DFT results

According to LAK, a neutral Ti-on-Zr antisite in ZrTiO4 (Pnc2) (24-atom cell) has a calculated largest spacing between adjacent energy levels near the Fermi level of 3.293 eV and a calculated electronic gap between occupied and empty levels of 3.293 eV. Experimentally, undoped ZrTiO4 (alloy, Pbcn) has a band gap of 3.65 eV (diffuse reflectance at room temperature). According to DFT-LDA, a neutral Al-on-In antisite (site 3 of 5) in In5GaAlN7 (R3m) (42-atom cell) has a calculated electronic gap between occupied and empty levels of 0.025 eV. At the DFT (PBEsol) level, HfZr₅N₈ (R3̄m) shows a volume of 13.3 A^3/atom. At the r2SCAN meta-GGA level, Cs₂PbSnCl₆ (Fm3̄m) shows a ΔH_f of -1.69 eV atom⁻¹. According to DFT-LDA, a neutral N vacancy in MoN (P63/mmc) (32-atom cell, N-rich) (remark: doubtful: it includes the strain energy of another functional's geometry) has a formation enthalpy of 2.29 eV. At the PW91 level, neutral H at an interstitial site in Sn₃Si₃Ge₁₀ (Imm2) (32-atom cell, from the pure elements) (remark: doubtful: it includes the strain energy of another functional's geometry) shows a formation enthalpy of 1.09 eV. According to PET-OMAD-S (machine-learned potential), In substituting for Ge (next to 4 Ge) in SnGe₂ (P3m1) (1 in 16) has a substitutional energy of 0.19 eV. At the DFT (PBEsol) level, Ge substituting for P in Ag₅PS₄Cl₂ (Amm2) (1 in 4) shows a substitutional energy of 0.42 eV. According to DFT (PBE), Ni₂MnAl (P4/mmm) has a magnetic moment per atom of 1.06 μB per atom. At the DFT-LDA level, GaTeCl (Pnnm) shows a conduction-band effective mass of 0.25 m0. At the HSE06@PBE level, a neutral Te interstitial in WMoTe₄ (P3̄m1) (36-atom cell) shows a calculated largest spacing between adjacent energy levels near the Fermi level of 0.827 eV and a calculated electronic gap between occupied and empty levels of 0.827 eV. According to r2SCAN meta-GGA, defect chalcopyrite CdGa2Te4 (I-4) has a calculated largest spacing between adjacent energy levels near the Fermi level of 1.479 eV and a calculated electronic gap between occupied and empty levels of 1.479 eV.